Simulation summary

At the HSEsol level, cubic NaClO3 shows a computed least direct gap of 7.64 eV.
At the vdW-DF3-opt2 level, LaOBr (P4/nmm) shows a volume of 21.0 Å³/atom. Measurements on it find a volume of 21.07 Å³/atom (diffraction).
At the DFT-PBEsol level, C15 Co2Sc shows a spin moment of Sc of 0.00 μB and a spin moment of Co of 0.00 μB.
At the BLYP level, Mn3B4 (Immm) shows a lattice constant a of 2.972 Å, a lattice constant b of 3.053 Å and a lattice constant c of 12.737 Å. Experiment gives it a = 2.96, b = 3.032, c = 12.86 Å (diffraction, on the paper's own axes).
According to DFT-PBEsol, IrAs3 (Im-3) has a volume of 19.1 Å³/atom. Measurements on IrAs3 (Im-3) find a volume of 18.97 Å³/atom (diffraction).
At the revPBE+D3 level, LiYbW2O8 (P2/c) shows a computed band gap of 0.00 eV.
According to DFT-r2SCAN, Rb4GeP4Se12 (Pca2_1) has a computed band gap of 1.79 eV. When Rb4GeP4Se12 (orthorhombic) is measured, the band gap is 2.0 eV.
At the r2SCAN+U level, spinel V2FeO4 shows an energy of formation of -2.25 eV/atom.
According to r2SCAN+rVV10, Sr4V2O21Se6 (Fdd2) has an energy of formation of -1.97 eV/atom.
At the revPBE level, C15 Laves phase V2Ta shows a volume of 15.3 Å³/atom. When V2Ta (Fd-3m) is measured, the volume is 15.29 Å³/atom (diffraction).
According to AM05, cotunnite-type SrH2 (Pnma) has an energy of formation of -0.52 eV/atom. Measurements on it find a formation enthalpy of -177 kJ/mol (α, PbCl2 type, 298 K).
According to optB88-vdW, AlB2-type VB2 (P6/mmm) has an elastic constant C33 of 472 GPa, an elastic constant C44 of 213 GPa and an elastic constant C66 of 274 GPa.
At the DFT-PBEsol level, orthoferrite FeSmO3 (Pnma) shows a lattice constant a of 5.631 Å, a lattice constant b of 7.608 Å and a lattice constant c of 5.312 Å. As measured, it has a = 5.595, b = 7.707, c = 5.399 Å (powder XRD, on the paper's own axes).
According to revPBE, alpha-Bi2O3 has a computed least direct gap of 2.62 eV. In the lab, Bi2O3 (β, tetragonal, P-421c) shows a band gap of 2.58 eV.
According to r2SCANh, cryolite-type YK3F6 (P2_1/c) (remark: the highest of several in any direction) has a LO phonon at Γ of 474 cm⁻¹.
At the r2SCAN+rVV10 level, Mo2Hf (Fd-3m) shows an energy of formation of -0.16 eV/atom. Experiment gives Mo2Hf (Fd-3m) a formation enthalpy of -19.2 kJ/mol (powder, high-temperature direct synthesis calorimetry).
According to PBE0, Ti3GeC2 (P6_3/mmc) has a lattice constant a of 3.068 Å and a lattice constant c of 17.765 Å. When it is measured, a = 3.07, c = 17.76 Å.
According to BLYP, hP12-WB2 (P6_3/mmc) has a bulk modulus of 294 GPa. When WB2 (P63/mmc) is measured, the bulk modulus is 349 GPa (powder, ultrasonic).
At the revPBE level, pyrophanite (TiMnO3) (R-3) shows a lattice constant a of 5.175 Å and a lattice constant c of 14.468 Å. As measured, it has a = 5.155, c = 14.18 Å (pyrophanite, ilmenite type, 298 K, X-ray diffraction).
At the LAK level, half-Heusler SnPdHf (F-43m) shows a volume of 22.0 Å³/atom. When SnPdHf (F-43m) is measured, the volume is 20.83 Å³/atom (diffraction).
According to DFT-HSE06, thenardite-type Ag2SO4 has an energy of formation of -0.95 eV/atom. Experiment gives it a formation enthalpy of -170.5 kcal/mol, or -1.0562 eV/atom (II, 298 K).
According to BLYP, hcp Tb (P6_3/mmc) has a volume of 33.5 Å³/atom. When it is measured, the volume is 32.13 Å³/atom (diffraction).
At the B3LYP level, Ni2LuB2C (I4/mmm) shows a bulk modulus of 183 GPa.
At the DFT-PBEsol level, Ba3Cr2O8 (R-3m) shows a spin moment of Cr of 0.70 μB.